Simulation summary

tetragonal Ti5TaOs4 (P4/mmm, #123) by r²SCAN → net magnetic moment μ 0.00 μ_B/atom
(110)-oriented tetragonal CdAs2 surface (I4_122, #98) by r²SCAN → E_surf 0.60 J/m^2
trigonal K2BaMnV2O8 (P-3m1, #164) by HSE → calculated E_g^dir 4.47 eV, theoretical density 3.97 g/cc, decomposition energy (negative if stable) -7 meV/atom
BaZnO2 (P3121), (01-12) surface by r²SCAN → ionization energy 4.48 eV
TaMnP (Pnma), (013) surface by r²SCAN → E_surf 2.07 J/m^2
orthorhombic NaTeF5 (Pnma, #62) by r2SCAN+rVV10 → net magnetic moment μ 0.00 μ_B/atom
hexagonal TaAg2 (P6/mmm, #191) by the RPA on formation and cohesion (on r2SCAN's orbitals) → atomisation energy per atom within the random phase approximation (RPA) 4.16 eV/atom, RPA formation energy 0.36 eV/atom
monoclinic LiSnF5 (C2/c, #15) by HSE → calculated E_gap 6.89 eV
monoclinic Ca2FePdO6 (P2_1/c, #14) by r²SCAN → V/N 11.0 A^3/atom
triclinic KFe2Al3Si2O10(OH)2 (P1, #1) by r²SCAN → calculated E_gap 1.21 eV
orthorhombic LiAg2Cl3 (Cmc2_1, #36) by r²SCAN → modulus of rigidity 2 GPa, Young's modulus E 7 GPa
rhombohedral ordered Ba0.2Sr0.8O (R-3m, #166) by r2SCAN+rVV10 → calculated E_gap 3.18 eV
monoclinic BaAl4Se7 (Pc, #7) by the RPA on formation and cohesion (on r2SCAN's orbitals) → atomisation energy per atom within the random phase approximation (RPA) 3.96 eV/atom, RPA formation energy -1.36 eV/atom
pretulite (ScPO4) by r²SCAN → V/N 10.5 A^3/atom [observed: volume = 10.43 Å³/atom (diffraction)]
YCoGe2 (Cmcm) by r²SCAN → formation energy per atom -0.61 eV/atom
orthorhombic YVFe11 (Imm2, #44) by r2SCAN+DMFT at 600 K with a fixed double counting → magnetic-ion contribution to the states at the poorer edge of the DMFT gap (0 if there is no gap or a wide band sets it) 0.00 %, mean persistent Fe moment (DMFT) 1.21 μB
Mg3Ag7Hg2 (C2/m) by r²SCAN → formation energy per atom -0.12 eV/atom
LiCaN (Pnma) by r2SCAN+rVV10 → theoretical density 2.41 g/cc, decomposition energy (negative if stable) -41 meV/atom, E_coh 3.69 eV/atom
SrCoGe3 (I4mm) by r²SCAN → theoretical density 6.45 g/cc, decomposition energy (negative if stable) 36 meV/atom, E_coh 3.98 eV/atom, electronic DOS g(E_F) 0.38 per eV per atom
alacránite (As8S9) by HSE06+D3 → formation energy per atom -0.13 eV/atom
orthorhombic Al2SnO4 (Ama2, #40) by r²SCAN → mean Li half-cell voltage on discharge to 1.5 V 2.20 V, Li storage capacity down to 1.5 V 226 mAh/g, ΔV/V (Li half-cell, discharged to 1.5 V) 1 %, proportion of total capacity available from complete Sn reduction 100 %
monoclinic Ca3Ag4Al7 (C2/m, #12) by r²SCAN → V/N 20.0 A^3/atom
(110)-oriented alpha-Pt12Si5 surface by r²SCAN → E_surf 1.58 J/m^2
cubic ordered In0.75Ga0.25Bi (P-43m, #215) by r2SCAN+rVV10 → modulus of rigidity 7 GPa, Young's modulus E 19 GPa